First-principles data

MACE-MPA-0 (machine-learned potential) predicts that a (101̄0)-oriented surface of AgCo in P3̄m1 (9.3 Å film) has a surface energy of 0.78 J/m². HISS+SOC gives a (100)-oriented surface of AsIn₅Sb₄ in I4̄ (15.2 Å film) a theoretical minimum vertical band gap of 1.140 eV. r²SCAN gives V substituting for Ti in CaTi2O4 in Cmcm (1 in 12) (remark: doubtful: the cells may be in different spin or electronic states, so their differences needn't come from the stated change) a D(E) averaged from about 0.4 eV below to about 0.4 eV above EF of 0.337 states/eV per atom. GGA-PBEsol gives a neutral Hg vacancy in AsBiHg in P3m1 (27-atom cell) a D(E) averaged from about 0.4 eV below to about 0.4 eV above EF of 0.304 states/eV per atom. GGA-PBEsol gives AgCu₂La₈ in C2/m a lowest optical phonon frequency at Γ (imaginary shown as negative) of 24.12 1/cm. SCAN+rVV10 predicts that a (010)-oriented surface of GaN₅Sc₄ in Immm (8.9 Å film) has an electron affinity (EA) of 3.07 eV. PET-OMat-S (machine-learned potential) gives Co2AgCu3 in P3m1 a polycrystalline shear modulus in the Voigt-Reuss-Hill approximation of 48.08 GPa, a polycrystalline Young's modulus (Hill) of 129.6 GPa, a second-order elastic constant C11 of 226.4 GPa, a second-order elastic constant C12 of 126.6 GPa, a second-order elastic constant C13 of 86.35 GPa and a second-order elastic constant C33 of 231.4 GPa. PBE0 gives AgCdS₄TlZn in I4̄ a theoretical energy gap of 1.97 eV. GGA-PBEsol gives a (111)-oriented surface of Cd₃Ni in Pm3̄m (7.1 Å film) an electron work function of 4.48 eV. HSE predicts that HfTiNi2 in P21/m has a D(E) averaged from about 0.2 eV below to about 0.2 eV above EF of 0.437 states/eV per atom. r²SCAN gives CoMo₂Ni₃Si₆ in Pm a formation enthalpy of -0.25 eV per atom. mBEEF predicts that Br₅ClPtRa in Cm has a hole conductivity effective mass (directional harmonic mean) of 1.913 m₀ and an enthalpy of mixing ΔH_mix from the R3̄m end members RaPtCl₆ and RaPtBr₆ of 1.490 meV per atom. HSE gives a slab model of the (100) surface of CoNiPt₂ (about 9 Å thick ({110} on the underlying tetragonal axes), with Sn for the outermost Pt) a magnetic moment per atom of 0.77 μ_B/atom. GGA-PBEsol gives a (100)-oriented surface of zircon O₄TbV (10.7 Å film) a valence band maximum below the vacuum level of 5.03 eV. r²SCAN predicts that Rb2VBr6 in Fm-3m has a D(E) averaged from about 0.4 eV below to about 0.4 eV above EF of 0.452 states/eV per atom, a spin polarization around the Fermi energy of 96.46 % and a highest spin magnetic moment among all atomic sites of 1.204 Bohr magnetons. r²SCAN gives substitutional P on the O site (3-fold site) in M-type LuO₄Ta in C2/c (1 in 16) a net μ_spin per cell of 1 Bohr magnetons and a highest spin magnetic moment among all atomic sites of 0.434 Bohr magnetons. BEEF-vdW gives a neutral Ti vacancy (next to 4 Rh and 10 Ti) in RhTi₂ in Cmcm (36-atom cell, Ti-rich) (remark: doubtful: it includes the strain energy of another functional's geometry) a formation energy E_f of 2.07 eV. HISS predicts that a neutral Cd vacancy in CdO₆Sc₂Sn in R3 (40-atom cell) has a theoretical max. energy gap near EF of 3.577 eV, a theoretical ε(lowest unoccupied) − ε(highest occupied) of 0.132 eV, a net μ_spin per cell of 2 Bohr magnetons and a highest spin magnetic moment among all atomic sites of 0.525 Bohr magnetons. PET-OMat-S (machine-learned potential) gives Al₂CuRu₂ in P4/m an average volume per atom of 13.5 Å3/atom. OFR2 predicts that substitutional Mg on the As site in AsCu₃S₄ in P4̄3m (1 in 4) has a D(E) averaged from about 0.4 eV below to about 0.4 eV above EF of 0.481 states/eV per atom. HSEsol predicts that LiGaS2 in I-42d has a theoretical energy gap of 4.26 eV. In the lab, LiGaS2 (Pna21) shows an optical gap of 4.02 eV (at 80 K, from a Tauc plot of absorption, on a single crystal). HSE predicts that a (110)-oriented surface of tetragonal C₂Ce in I4/mmm (15.7 Å film) has a D(E) averaged from about 0.2 eV below to about 0.2 eV above EF of 0.612 states/eV per atom. DFT-LDA predicts that a sheet of Mo2S2SeTe in Cm (2 layers) (remark: doubtful) has a valence band maximum below the vacuum level of 5.83 eV. GGA-PBEsol gives Al₄CoPt₃ in Im3̄m a formation enthalpy of -0.84 eV per atom.